AM05 run on sodium copper scandium telluride (NaCuSc2Te4) [P4/mmm, No. 123] (remark: without LO-TO splitting) finished: ω_max(Γ) = 247 cm^-1
r²SCAN run on Pb5STe4 [I4/mmm, No. 139] finished: hole conductivity effective mass (directional harmonic mean) = 0.143 m₀
PBE run on magnesium iron boride (MgFe2B2) [I4/mmm, No. 139], cell parameters taken from LuFe2B2 finished: N(E) within ~0.2 eV of EF = 0.455 states/eV per atom, spin polarisation near the Fermi level = -1.56 %, highest spin magnetic moment among all atomic sites = 1.539 μ_B
PBEsol run on LiF [Fm-3m], -0.5% uniaxial strain along [001] finished: computed band gap Eg = 9.14 eV [experiment: unstrained LiF (Fm-3m): band gap 13.6 eV (direct, at zone centre)]
r²SCAN+D3(BJ) run on trigonal tellurium (remark: without LO-TO splitting) finished: ω_max(Γ) = 138 cm^-1 [experiment: highest zone-centre phonon 141.1 cm⁻¹ (hexagonal (trigonal) tellurium, Raman)]
PBEsol run on rock-salt indium mononitride [Fm-3m, No. 225] finished: Voigt–Reuss–Hill shear modulus = 105.8 GPa, E_VRH = 265.9 GPa, stiffness matrix element C11 = 292.0 GPa, stiffness matrix element C12 = 126.6 GPa, stiffness matrix element C44 = 124.8 GPa, isotropic Poisson ratio (VRH) = 0.256
PBE run on sodium lithium iron selenide (Na3LiFe4Se8) [P1, No. 1] finished: atomic volume = 26.1 Å^3/atom
HSEsol run on cubic scandium(III) nitride finished: computed direct gap Eg,dir = 1.960 eV [experiment: smallest direct gap 2.1 eV (rock-salt)]
WC run on strontium calcium manganese oxide (SrCaMn2O5) [Pmmm, No. 47] finished: N(E) within ~0.2 eV of EF = 0.131 states/eV per atom, spin polarisation near the Fermi level = 28.04 %, highest spin magnetic moment among all atomic sites = 2.938 μ_B
PBE run on Pt6Ge2Si [P-62m, No. 189], +1% [1-100] uniaxial strain finished: atomic volume = 15.5 Å^3/atom
LDA run on lanthanum palladium arsenide (LaPd2As2) [I4/mmm, No. 139], (001)-plane biaxial strain: +2% finished: N(E) within ~0.2 eV of EF = 0.319 states/eV per atom, E(ε) − E(0) = 5.836 meV per atom, average in-plane normal stress (+ tensile, − compressive) = 2.396 GPa
PBEsol run on CoAl [P3m1] finished: lattice parameter a = 2.680 Å, c lattice constant = 8.025 Å, mass density = 5.715 g/cm3, average nearest-neighbor distance = 2.430 Å [experiment: CoAl (B2, Pm-3m): density 6.14 g/cm³ (from lattice parameters)]
LDA run on Ga7P6As [R3m] finished: atomic volume = 20.0 Å^3/atom
PBE+D3(BJ) run on lithium metagermanate (Li2GeO3) [Cmc2_1, No. 36] finished: CBM effective mass = 0.53 m₀
PET-OMat-S+D3(BJ) (machine-learned potential) run on sinoite (disilicon dinitride oxide), (010)-plane biaxial strain: -3% finished: E(ε) − E(0) = 20.40 meV per atom, average in-plane normal stress (+ tensile, − compressive) = -9.064 GPa
PBEsol run on calcium bismuth niobium oxide (Ca2BiNbO6) [I4/m, No. 87] finished: CBM effective mass = 0.62 m₀
MS2 run on SnGeS2 [Pmc21], on the lattice of SnGeSe2 (remark: doubtful) finished: hole conductivity effective mass (directional harmonic mean) = 0.771 m₀
LDA run on GeSnO2 [P4mm, No. 99] finished: atomic volume = 14.9 Å^3/atom
PBE run on Pb2BiNbO6 [P4/mmm] finished: N(E) within ~0.2 eV of EF = 0.158 states/eV per atom
r²SCAN+rVV10 run on ReSSe [P-6m2, No. 187] (remark: doubtful: it includes the strain energy of another functional's geometry) finished: E_f = -0.23 eV per atom
PET-MAD-S 1.6 (machine-learned potential) run on zirconium tantalum silicide (ZrTa3Si4) [Pm, No. 6] (remark: without LO-TO splitting) finished: ω_max(Γ) = 462 cm^-1
HSE06@PBE run on Mo2S2TeSe [P3m1, No. 156], +1% [11-20] uniaxial strain finished: computed band gap Eg = 0.76 eV
PBE run on titanium(IV) oxide (TiO2) [Fd-3m, No. 227] finished: CBM effective mass = 0.91 m₀ [experiment: TiO2 (anatase, I41/amd): electron mass 1 m_e (single crystal)]
PBE run on AlZr6SiC4 [P-6m2, No. 187] finished: atomic volume = 15.6 Å^3/atom
PET-OMat-S (machine-learned potential) run on tungsten molybdenum carbide (WMoC2) [P6_3/mmc, No. 194], (0001) in-plane biaxial strain of +1.5%, no out-of-plane cell relaxation finished: E(ε) − E(0) = 11.56 meV per atom, average in-plane normal stress (+ tensile, − compressive) = 11.31 GPa
PBEsol run on GaAlInScO6 [R3, No. 146], (0001)-plane biaxial strain: -2.25% finished: lattice parameter a = 5.008 Å, c lattice constant = 14.19 Å, mass density = 5.697 g/cm3, average nearest-neighbor distance = 1.930 Å, minimum first-shell distance around Ga = 1.935 Å, longest Ga bond length in the first coordination shell = 2.044 Å
LDA+U run on europium cadmium antimonide (EuCd2Sb2) [P-3m1, No. 164], under 6 GPa (remark: doubtful) finished: N(E) within ~0.2 eV of EF = 0.050 states/eV per atom, spin polarisation near the Fermi level = 47.92 %
PBE run on calcium ruthenium tin oxide (CaRu2SnO6) [R32, No. 155] finished: net magnetization = 0.24 μB per atom
PBE run on lanthanum aluminium oxide (LaAlO3) [I4/mcm, No. 140], +2% [001] uniaxial strain finished: lattice parameter a = 5.366 Å, c lattice constant = 7.838 Å, mass density = 6.296 g/cm3, average nearest-neighbor distance = 2.051 Å, minimum first-shell distance around O = 1.917 Å, longest O bond length in the first coordination shell = 1.960 Å [experiment: unstrained LaAlO3 (pseudocubic perovskite, R-3c): density 6.51 g/cm³ (single crystal, 298 K)]
SevenNet-0 (machine-learned potential) run on gamma′-Co3Nb finished: atomic volume = 12.2 Å^3/atom
PET-OMat-S (machine-learned potential) run on tantalum tungsten chromium nitride (Ta2WCrN2) [P4mm, No. 99] finished: stiffness matrix element C44 = 127.9 GPa, isotropic Poisson ratio (VRH) = 0.278, speed of sound (longitudinal, polycrystalline) = 5.998 km s⁻¹, polycrystalline transverse sound velocity = 3.324 km s⁻¹, elastic-constant Debye temperature TD = 482.7 K
PBE0@PBE run on Bi2Te2S, 2D sheet, +1% equibiaxial in-plane strain finished: electron affinity χ = 4.30 eV